{"compound": "I2 Pb1 Sb1 Y1", "space_group": "P-6m2, No. 187", "method": "PBE0", "calculated direct band gap [eV]": 1.672}
{"compound": "S1 Te1 Zn2", "space_group": "P3m1, No. 156", "method": "PBEsol", "calculated direct band gap [eV]": 0.253}
{"compound": "rock salt sodium bromide", "system": "(001) biaxial strain, ε = +4.5%", "measured": "unstrained NaBr (Fm-3m): band gap 7.7 eV (single crystal)", "method": "GW (G0W0 from PBE)", "calculated direct band gap [eV]": 6.338}
{"compound": "Be4 O7 Te1", "space_group": "F-43m, No. 216", "system": "at p = 6 GPa", "method": "PBE0@PBE", "calculated direct band gap [eV]": 4.267}
{"compound": "Al2 La1 O6 Y1", "space_group": "I-42m, No. 121", "system": "-1.5% [001] uniaxial strain", "method": "PBE", "calculated direct band gap [eV]": 3.748}
{"compound": "I2 K1 Na1 O8", "space_group": "R-3m, No. 166", "method": "mBJ", "calculated direct band gap [eV]": 4.999}
{"compound": "O8 Ti1 Zr3", "space_group": "I-42m, No. 121", "system": "(001) biaxial strain, ε = +1.5%", "method": "PBE", "calculated direct band gap [eV]": 3.349}
{"compound": "F2 Ga1 H1", "space_group": "P4/mmm, No. 123", "method": "PBE0", "calculated direct band gap [eV]": 4.200}
{"compound": "O9 Pb3 Ti2 Zr1", "space_group": "P4mm, No. 99", "system": "+2.4% strain along [001], no Poisson relaxation", "method": "PBE0", "calculated direct band gap [eV]": 4.614}
{"compound": "Nb1 O6 Pb2 Sb1", "space_group": "Amm2, No. 38", "method": "PBE", "calculated direct band gap [eV]": 1.705}
{"compound": "Br1 S3", "system": "nanosheet", "method": "PBEsol", "calculated direct band gap [eV]": 0.194}
{"compound": "Se1 Te1 W1", "system": "nanosheet", "method": "MS2", "calculated direct band gap [eV]": 1.536}
{"compound": "beta-indium monoselenide", "space_group": "P6_3/mmc, No. 194", "system": "+1.6% (0001) biaxial strain, out-of-plane dimension fixed", "measured": "InSe (P63/mmc): band gap 1.34 eV (as the energy of the lowest free exciton, at 17 K, by optical absorption, on a single crystal)", "method": "GW (G0W0 from PBE)", "calculated direct band gap [eV]": 0.644}
{"compound": "Ga1 O6 Ta1 Ti1", "space_group": "P4_2nm, No. 102", "system": "at p = 7.5 GPa", "method": "r²SCAN0", "calculated direct band gap [eV]": 4.592}
{"compound": "Ca3 F8 Zn1", "space_group": "Cmmm, No. 65", "method": "HSE06@PBE", "calculated direct band gap [eV]": 7.376}
{"compound": "S3 Se5 Sn3 Zr1", "space_group": "Pm, No. 6", "method": "HSE06", "remark": "doubtful: the step to a band edge, which was taken from another method's bands, may not hold here", "calculated direct band gap [eV]": 0.825}